DFT results

Formula	Symmetry	Case	Method	Remark	Result	experiment
Sc8Se3S4	C2/m	-	DFT (r2SCAN)	-	formation energy from the elements -1.83 eV/atom	-
Cu2ZrSe2S	C2/m	-	AMSET without the carriers' screening of phonons (r²SCAN's bands fitted to HSE06's, with spin-orbit coupling)	-	POP share of the total electron scattering rate at 600 K (pure crystal) 96 %; n-type power factor anisotropy at 600 K (AMSET, best-axis peak over worst-axis value at the same doping) 29.2; AMSET power factor at 600 K and optimal electron doping along the most favourable axis 24.2 μW/(cm K²); electrical conductivity at an electron concentration of 10¹⁹ cm⁻³ and 600 K (AMSET) 24 S/cm; AMSET-calculated mobility at 600 K for an electron concentration of 10¹⁹ cm⁻³ 15 cm2/V·s	-
TiPN3	C2/c	-	hybrid DFT (HSE06)	-	theoretical electronic band gap 1.66 eV	-
lead nickel vanadate	I4_1cd	-	HSE06, on the structure from r²SCAN+U, of the electrons alone, at long wavelengths	-	linear birefringence 0.071; index of refraction (n) 2.177	-
Al2O3	Pbcn	-	DFT (r2SCAN)	-	κph,a (300 K, r2SCAN BTE) 19.54 W m-1 K-1; lattice contribution to the thermal conductivity along b at 300 K (Boltzmann transport, r2SCAN meta-GGA) 23.37 W m-1 K-1; lattice thermal conductivity along the c axis at 300 K (BTE, r2SCAN) 19.73 W m-1 K-1; r2SCAN BTE mean free path Λ50 at 50% thermal conductivity accumulation at 300 K 30.2 nm; relative weight of four-phonon processes in the scattering of heat-conducting phonons at 300 K (r2SCAN Boltzmann transport) 3.0 %; lattice thermal conductivity along the most conductive direction at 300 K (BTE, r2SCAN) 23.37 W m-1 K-1	Al2O3 (corundum, R-3c): thermal conductivity = 0.3 W/(cm K) (in the basal plane, 298 K); Al2O3 (α, corundum, R-3c): thermal conductivity = 33 W/(m K) (single crystal, along c, undoped)
K2Zn5As4	Cmcm	-	r²SCAN+rVV10	-	compression modulus 53 GPa	-
K2AuP	Cmcm	-	AMSET without the carriers' screening of phonons (r²SCAN's bands fitted to HSE06's, with spin-orbit coupling)	-	AMSET electron drift mobility at T = 600 K 19 cm2/V·s; n-type PF_max at 600 K calculated with AMSET 4.1 μW/(cm K²); AMSET thermopower at n = 10¹⁹ cm⁻³ and T = 600 K -290 μV K⁻¹; peak dimensionless figure of merit for electron carriers at 600 K with an assumed phonon thermal conductivity κph 0.20; AMSET electron mobility along the second-best axis at 600 K 8 cm2/V·s; Fröhlich scattering rate for electrons in the pristine material at 600 K 257.0 per ps	-
BaSiN2	Cmce	-	DFT (r2SCAN)	-	κph,a (300 K, r2SCAN BTE) 10.10 W m-1 K-1; lattice contribution to the thermal conductivity along b at 300 K (Boltzmann transport, r2SCAN meta-GGA) 3.86 W m-1 K-1; lattice thermal conductivity along the c axis at 300 K (BTE, r2SCAN) 9.16 W m-1 K-1; r2SCAN BTE mean free path Λ50 at 50% thermal conductivity accumulation at 300 K 31.0 nm; isotopically pure average lattice thermal conductivity at 300 K (r2SCAN, BTE) 7.76 W m-1 K-1; relative weight of four-phonon processes in the scattering of heat-conducting phonons at 300 K (r2SCAN Boltzmann transport) 5.0 %	-
Hg12Sb	Im-3	-	DFT (r2SCAN)	-	formation energy from the elements 0.07 eV/atom	-
orthorhombic magnesium silicon nitride	Pna2_1	temperature: 900, bands: hse06, carriers: holes, doping: 19	r²SCAN's bands fitted to HSE06's (with spin-orbit coupling)	-	SOC-included HSE06 gap of the input bands 5.53 eV	-
Ta3Si2	P4/mbm	-	DFT (r2SCAN)	-	formation energy from the elements -0.60 eV/atom	-
LuCuS2	P3m1	-	DFT (r2SCAN)	-	density 6.49 g/cm^3; decomposition energy ΔEd (compound minus competing phases) -19 meV/atom; cohesive energy of the solid 5.09 eV/atom	-
Hf2PdH2	I4/mmm	-	DFT (r2SCAN)	-	formation energy from the elements -0.55 eV/atom	-
Li2HgSiO4	I-42m	-	DFT (r2SCAN)	-	ε∞ 3.68; lowest optical phonon frequency at Γ 59 cm⁻¹; highest optical phonon frequency for q → 0 including the nonanalytic term 963 cm⁻¹; mean infrared-active phonon frequency 84 cm⁻¹	-
RbCO2N4	C2/c	-	a calculation of effective masses (r²SCAN on HSE06's structure, without spin-orbit coupling)	-	electron density-of-states effective mass 11.20 mₑ; m*_DOS,h 19.22 mₑ; avg. mh* 28.67 mₑ; smallest vertical gap to the next band up among states near the conduction band edge 0.07 eV; electron effective mass in the lightest direction 2.35 mₑ; abs(Ec↑ − Ec↓) 0.00 eV	-
K2GeSe4	P2_1/c	-	AMSET without the carriers' screening of phonons (r²SCAN's bands fitted to HSE06's, with spin-orbit coupling)	-	AMSET hole drift mobility at T = 600 K 0.0 cm2/V·s; AMSET-calculated p-type power factor maximized over carrier concentration at 600 K 0.5 μW/(cm K²); S (AMSET, p = 10¹⁹ cm⁻³, T = 600 K) 516 μV K⁻¹; figure of merit zT at 600 K and optimal hole doping, using an assumed value of κl 0.03; AMSET hole mobility along the second-best axis at 600 K 0.0 cm2/V·s; Fröhlich scattering rate for holes in the pristine material at 600 K 762.5 per ps	-
barium tetratitanate	P4/n	-	r²SCAN, harmonic	-	lowest zone-centre optical mode frequency calculated with r2SCAN (negative if imaginary) 68 cm⁻¹; highest Γ-point phonon frequency without LO-TO splitting (r2SCAN) 1011 cm⁻¹; lowest cell-doubling phonon frequency (r2SCAN, negative if imaginary) -27 cm⁻¹; r2SCAN most negative phonon frequency (0 if no imaginary modes) -27 cm⁻¹; maximum phonon energy ħω_max (r²SCAN) 1048 cm⁻¹	BaTi4O9 (Pmmn): highest zone-centre phonon = 847 cm⁻¹ (polycrystal, 295 K, Raman)
Ga2AlAsSe3	Cm	-	DFT (r2SCAN)	-	formation energy from the elements -0.71 eV/atom	-
MgZrN2	I4_1/amd	-	hybrid DFT (HSE06)	-	theoretical electronic band gap 1.61 eV	-
Al11O15N	P1	-	derived from first-order quasi-harmonic phonons in HSE06 (with r²SCAN's k-mesh correction)	-	adiabatic-to-isothermal elastic relaxation strength at 300 K with the HSE06 hybrid functional 4.64 parts per thousand	-
BaSrPtZn	Amm2	-	DFT (r2SCAN)	-	total magnetic moment per atom 0.00 μB/atom	-
Li3Ni7P4	C2/m	-	DFT (r2SCAN)	-	shear modulus μ 61 GPa; elastic modulus (E) 161 GPa	-
Mg2CdTe3	Cc	-	DFT (r2SCAN)	-	theoretical Kane parameter Ep for the transition across the lowest direct bandgap 7.84 eV	-
Na3LaO3	Pm-3m	-	hybrid DFT (HSE06)	-	formation energy from the elements -2.06 eV/atom	-
NdBiAl2O6	R3	gap: G0W0	G₀W₀@r²SCAN	4f levels left out	theoretical minimum direct G0W0 band gap without excitonic effects 4.88 eV	-
Sc3AsTe3	P21/m	-	DFT (r2SCAN)	without scattering by electrons	κph,a (300 K, r2SCAN BTE) 2.95 W m-1 K-1; lattice contribution to the thermal conductivity along b at 300 K (Boltzmann transport, r2SCAN meta-GGA) 5.63 W m-1 K-1; lattice thermal conductivity along the c axis at 300 K (BTE, r2SCAN) 3.06 W m-1 K-1; isotopically pure average lattice thermal conductivity at 300 K (r2SCAN, BTE) 3.96 W m-1 K-1; lattice thermal conductivity along the most conductive direction at 300 K (BTE, r2SCAN) 5.63 W m-1 K-1	-
Sc2ZnN	Cmcm	-	r²SCAN with the coupling to phonons	-	r2SCAN electronic specific heat coefficient γ, including any spin-orbit correction 5.90 mJ/(mol K²)	-
Zn4OTe3	P-43m	start: HSE06	GW (G₀W₀@HSE06)	-	theoretical electronic band gap 0.83 eV	-
Hf4C3	C2/m	-	DFT (r2SCAN)	-	compression modulus 199 GPa	-
CdAlBiTe	Pmn21	temperature: 300	Boltzmann equation in the hybrid HSE06	-	Tr(κph)/3 at 300 K at the HSE06 level 5.13 W m-1 K-1; κL along the lowest-κ direction at 300 K (HSE06, BTE) 4.48 W m-1 K-1; κL,max/κL,min at 300 K (HSE06, BTE) 1.33; average phonon linewidth-to-frequency ratio at 300 K from the Boltzmann transport equation with HSE06 1.10 %; off-diagonal share of the lattice thermal conductivity at 300 K in an HSE06 BTE calculation 0.69 %	-
barium metasilicate	P-1	-	hybrid DFT (HSE06)	-	theoretical electronic band gap 5.94 eV	-
Mn5Ge	Cmmm	-	DFT (r2SCAN)	-	width of the photon-energy interval showing hyperbolic behaviour 0.00 eV; chroma 3; CIELAB L* 76; redness (a*) -2; b* 2; minimum plasma frequency over polarization directions 3.28 eV	-